Computed values

crystal & space group & case & expt. & functional & volume [Å³/atom] \\
\hline
tetragonal HfNi$_{2}$Si$_{2}$ & I4/mmm, No. 139 & - & - & GGA-PBEsol & 13.2 \\
rhombohedral La$_{2}$ScNi$_{2}$ & R$\bar{3}$, No. 148 & - & - & r²SCAN & 23.2 \\
rhombohedral Ba$_{2}$SbBr & R$\bar{3}$m, No. 166 & - & - & r2SCAN+rVV10 & 41.5 \\
cubic Li$_{2}$PtAs & F$\bar{4}$3m, No. 216 & - & - & r²SCAN & 13.7 \\
L21 YPd$_{2}$In & - & - & - & GGA-PBE & 19.7 \\
ZrTiGeSi3 & Pmma & - & - & LDA & 15.2 \\
Ni2Ga2Si & I4/mmm & - & - & r²SCAN & 12.8 \\
trigonal Ag$_{2}$HfCl$_{6}$ & P$\bar{3}$1m, No. 162 & - & - & GGA-PBEsol & 23.3 \\
LuPtTe & P4/nmm & - & - & r2SCAN+rVV10 & 23.0 \\
monoclinic CsAgCu$_{2}$S$_{2}$ & C2/m, No. 12 & - & - & r²SCAN & 28.7 \\
tetragonal BaPdSi$_{3}$ & I4mm, No. 107 & - & - & GGA-PBE & 20.1 \\
Cr3Si-type Nb$_{3}$Pt & - & - & volume 17.16 Å³/atom (diffraction) & r²SCAN & 17.3 \\
orthorhombic Cu$_{3}$I$_{2}$Cl & Pnma, No. 62 & - & - & r2SCAN+rVV10 & 23.4 \\
monoclinic Ni$_{5}$Al$_{3}$Si$_{7}$ & C2, No. 5 & - & - & r²SCAN & 13.3 \\
trigonal CoTaTe$_{2}$ & P3m1, No. 156 & - & CoTaTe2 (P21/c): volume 22.21 Å³/atom (298 K, diffraction) & r²SCAN & 24.6 \\
tetragonal Hf$_{2}$Tl & P4/nmm, No. 129 & - & - & r2SCAN+rVV10 & 23.1 \\
orthorhombic CsErZnSe$_{3}$ & Cmcm, No. 63 & - & volume 29.45 Å³/atom (153 K, diffraction) & r2SCAN+rVV10 & 29.1 \\
tetragonal CsAcMo$_{2}$O$_{8}$ & I4/m, No. 87 & - & - & r²SCAN & 18.4 \\
Al$_4$SmSr & F-43m & - & - & r²SCAN & 21.9 \\
Hf7N8 & R-3m & - & - & r²SCAN & 11.9 \\
monoclinic Ba$_{2}$P$_{7}$Cl & P2$_{1}$/m, No. 11 & - & volume 25.27 Å³/atom (diffraction) & r2SCAN+rVV10 & 25.2 \\
PbFCl-type zirconium oxysulfide & - & - & ZrOS (P213): volume 15.40 Å³/atom (diffraction) & r2SCAN+D4 & 13.7 \\
orthorhombic Ga$_{2}$CrGeO$_{8}$ & Amm2, No. 38 & - & - & r²SCAN & 11.3 \\
orthorhombic LiY$_{2}$Ru & Amm2, No. 38 & - & - & r2SCAN+rVV10 & 21.7 \\
cubic perovskite cesium magnesium chloride & - & - & - & r2SCAN+rVV10 & 25.6 \\
RhTeI & P3m1 & - & - & vdW-DF-cx & 26.4 \\
tetragonal LaRh$_{4}$B$_{4}$ & P4$_{2}$/n, No. 86 & - & - & r²SCAN & 12.8 \\
orthorhombic LiVO$_{2}$(OH)$_{2}$ & Fdd2, No. 43 & NSP calculation & - & r²SCAN & 9.3 \\
orthorhombic Ca$_{7}$Ag$_{4}$Si$_{4}$ & Immm, No. 71 & - & - & r²SCAN & 24.6 \\
cubic neptunium monotelluride & Pm$\bar{3}$m, No. 221 & - & - & r2SCAN+rVV10 & 28.0 \\
tetragonal BaPbSnF$_{6}$ & P4/nmm, No. 129 & - & - & r2SCAN+rVV10 & 16.8 \\
trigonal BaErCu$_{3}$Zn & P3m1, No. 156 & - & - & r²SCAN & 21.6 \\